Computed values

Q: What does LAK give for a two-dimensional (2D) nanosheet of boron antimonide (BSb)?
A: The heat of formation is 0.8 eV atom⁻¹.

Q: What does GW (G0W0 from PBE) give for sellaite (magnesium difluoride) ((001) biaxial strain, ε<sub>∥</sub> = +3%, ε<sub>⊥</sub> = 0)?
A: The calculated smallest direct gap is 10.75 eV.
Experimentally, unstrained MgF2 (P42/mnm) has a band gap of 12.4 eV (reflectance).

Task: estimate the HSE result for rhombohedral barium titanium oxide ((10-10)-plane biaxial strain: -0.8%).
Answer: calculated band-gap energy 3.9 eV
Measurements on unstrained BaTiO3 (tetragonal, P4mm) find a band gap of 3.3 eV.

Task: estimate the GGA-PBEsol result for MnSe<sub>2</sub>O<sub>6</sub> (space group P2<sub>1</sub>/c).
Answer: calculated band-gap energy 1.3 eV

Q: What does GGA-PBE give for MnFeCoNi<sub>9</sub> (space group P4mm)?
A: The density is 8.656 g/cm3, the ⟨d<sub>NN</sub>⟩ is 2.491 angstrom, the unit-cell parameter a is 3.544 angstrom, the c-axis lattice parameter is 10.66 angstrom and the mean bond length between the Co site and its 12 nearest neighbours is 2.495 angstrom.

Q: What does HSE06@PBE give for Ge<sub>2</sub>As<sub>2</sub>Te<sub>5</sub> (space group P-3m1) (uniaxial strain ε = -0.5% along [11-20])?
A: The calculated band-gap energy is 0.5 eV.

Task: estimate the EAM (force field) result for PtAg<sub>2</sub>Cu<sub>3</sub> (space group P4mm) (remark: doubtful: it relaxed to a cell whose proportions differ from the given one's by over 8%).
Answer: atomic volume 14 Å^3/atom

Task: estimate the GGA-PBEsol result for BaMnSb2 (space group I4/mmm) (+2% biaxial strain in the (001) plane).
Answer: lattice strain Δd/d<sub>0</sub> of the (001) planes -1.916 %